| Crystal | Space group | measured | Theory | Remark | Theoretical bandgap energy [eV] |
|---|---|---|---|---|---|
| NaLiZnBr4 | Pc | - | DD-r2SCANH with spin-orbit coupling | - | 6.81 |
| Li4MgWN4 | Pmmn | - | HSE06 | - | 4.22 |
| intermetallic Pd2ZrTl | #225 | - | r2SCAN | - | 0.00 |
| KCuZrS3 | Cmcm | band gap 1.4 eV (powder, diffuse reflectance) | HSE06 | - | 1.47 |
| alpha-ThCl4 | - | - | r2SCAN+rVV10 | - | 4.17 |
| NaAlO2 (sodium aluminum oxide) | #33 | - | DD-r2SCANH | - | 8.12 |
| CsLi2BAs2 | #139 | - | HSE06 | - | 2.09 |
| BaZr2SnO6 (barium zirconium tin oxide) | #160 | - | r2SCAN | - | 3.23 |
| Sc3RhO6 (scandium rhodium oxide) | #146 | - | r2SCAN+rVV10 | - | 2.29 |
| SmCuS2 | P21/c | - | HSE06 | 4f levels left out | 2.10 |
| KAgO2 (potassium silver oxide) | #63 | - | HSE06 | - | 2.66 |
| Ra2SrHf3O9 (radium strontium hafnium oxide) | #14 | - | GW (G₀W₀@r2SCAN) | - | 5.82 |